Computed values

crystal; symmetry; case; functional; remark; result; measured
trigonal Ti2MoCu3; P3m1, #156; at 15 gigapascals; GGA-PBEsol; -; near-Fermi-level density of states (DOS, window half-width ≈ 0.2 eV) 0.880 states/eV per atom; -
cubic Laves phase HfNi2; -; -; DFT-LDA; -; near-Fermi-level density of states (DOS, window half-width ≈ 0.2 eV) 0.663 states/eV per atom; -
monoclinic Au7Zn; P2/m, #10; uniaxial [010] strain of -0.75%; GGA-PBE; -; near-Fermi-level density of states (DOS, window half-width ≈ 0.2 eV) 0.290 states/eV per atom; -
FeB-type titanium monosilicide; Pnma, #62; uniaxial [010] strain of +0.8%; r²SCAN; -; "near-Fermi-level density of states (DOS, window half-width ≈ 0.2 eV) 0.274 states/eV per atom; strain energy per atom 0.576 meV atom⁻¹; tension-positive uniaxial stress 1.811 GPa"; -
Au4Li; R-3m; -1% biaxial strain in the (0001) plane; GGA-PBEsol; -; near-Fermi-level density of states (DOS, window half-width ≈ 0.2 eV) 0.278 states/eV per atom; -
cubic Mg2PtPd; Fm-3m, #225; uniaxial [111] strain of -1%; DFT-LDA; -; "near-Fermi-level density of states (DOS, window half-width ≈ 0.2 eV) 0.355 states/eV per atom; mean Fermi speed 7.942 10⁵ m/s"; -
cubic SnGe; F-43m, #216; uniaxial [111] strain of +1%; r²SCAN; -; near-Fermi-level density of states (DOS, window half-width ≈ 0.2 eV) 0.027 states/eV per atom; -
hcp magnesium metal; P63/mmc, #194; (10-10) in-plane biaxial strain of +3%, no out-of-plane cell relaxation; DFT-LDA; -; near-Fermi-level density of states (DOS, window half-width ≈ 0.2 eV) 0.438 states/eV per atom; -
tetragonal KCuNbN2; P-4m2, #115; (100) in-plane biaxial strain of +1.6%, no out-of-plane cell relaxation; revTPSS; -; near-Fermi-level density of states (DOS, window half-width ≈ 0.2 eV) 0.559 states/eV per atom; -
orthorhombic Pt3Zn3SnSb; Pmm2, #25; -; GGA-PBE; -; near-Fermi-level density of states (DOS, window half-width ≈ 0.2 eV) 0.299 states/eV per atom; -
rock-salt InAs; Fm-3m; -; GGA-PBEsol; -; "near-Fermi-level density of states (DOS, window half-width ≈ 0.2 eV) 0.567 states/eV per atom; mean Fermi speed 8.378 10⁵ m/s"; -
MnP-type nickel monosilicide; -; -; GGA-PBE; -; near-Fermi-level density of states (DOS, window half-width ≈ 0.2 eV) 0.257 states/eV per atom; -
cubic LiCdAuSn; F-43m, #216; -; r²SCAN; -; "near-Fermi-level density of states (DOS, window half-width ≈ 0.2 eV) 0.227 states/eV per atom; mean Fermi speed 10.82 10⁵ m/s"; -
orthorhombic MnNi2Ge2; Cmcm, #63; (100) plane strained biaxially by -1%; DFT-LDA; doubtful; "near-Fermi-level density of states (DOS, window half-width ≈ 0.2 eV) 1.434 states/eV per atom; strain energy per atom 1.760 meV atom⁻¹; average in-plane stress (tensile positive) -2.065 GPa"; -
SrAl4; I4/mmm; +3% biaxial strain in the (110) plane; PW91; -; "near-Fermi-level density of states (DOS, window half-width ≈ 0.2 eV) 0.292 states/eV per atom; strain energy per atom 14.06 meV atom⁻¹; average in-plane stress (tensile positive) 3.121 GPa"; -
trigonal NbWSSe3; P3m1, #156; (0001) in-plane biaxial strain of +1%, no out-of-plane cell relaxation; PBE+D3(BJ); -; near-Fermi-level density of states (DOS, window half-width ≈ 0.2 eV) 0.455 states/eV per atom; -
cubic Co4N (tetracobalt nitride); Pm-3m, #221; at the lattice parameters of Mn4N; PW91; -; "near-Fermi-level density of states (DOS, window half-width ≈ 0.2 eV) 1.321 states/eV per atom; spin polarisation of the electronic states near the Fermi level -79.27 %; maximum spin magnetic moment on a single atom 1.899 Bohr magnetons"; Co4N (Pm-3m): ordered moment 1.48 μB (film, for Co, 300 K, XMCD)
orthorhombic PtPdSi2; Pmn21, #31; ε = -4.5% along [100], all other strain components zero; DFT-LDA; -; near-Fermi-level density of states (DOS, window half-width ≈ 0.2 eV) 0.273 states/eV per atom; -
hexagonal Be3InPBi2; P-6m2, #187; -; GGA-PBE; -; near-Fermi-level density of states (DOS, window half-width ≈ 0.2 eV) 0.361 states/eV per atom; -
trigonal HfZrSnS6; P3m1, #156; at 6 gigapascals; GGA-PBE; -; near-Fermi-level density of states (DOS, window half-width ≈ 0.2 eV) 0.430 states/eV per atom; -
In6Sn; C2/m; +0.75% biaxial strain in the (001) plane; GGA-PBE; doubtful: the k-mesh, or the interpolation on it, may be too coarse; near-Fermi-level density of states (DOS, window half-width ≈ 0.2 eV) 0.438 states/eV per atom; -
Hf4Al2CN; P-3m1; +1.5% biaxial strain in the (0001) plane, other dimensions held; GGA-PBE; -; near-Fermi-level density of states (DOS, window half-width ≈ 0.2 eV) 0.359 states/eV per atom; -
B19 WIr; Pmma, #51; -; GGA-PBE; doubtful: the k-mesh, or the interpolation on it, may be too coarse; "near-Fermi-level density of states (DOS, window half-width ≈ 0.2 eV) 0.625 states/eV per atom; mean Fermi speed 5.398 10⁵ m/s"; -
rhombohedral AgCuCoSn; R3m, #160; -; GGA-PBEsol; -; "near-Fermi-level density of states (DOS, window half-width ≈ 0.2 eV) 0.934 states/eV per atom; spin polarisation of the electronic states near the Fermi level -60.68 %; maximum spin magnetic moment on a single atom 1.407 Bohr magnetons"; -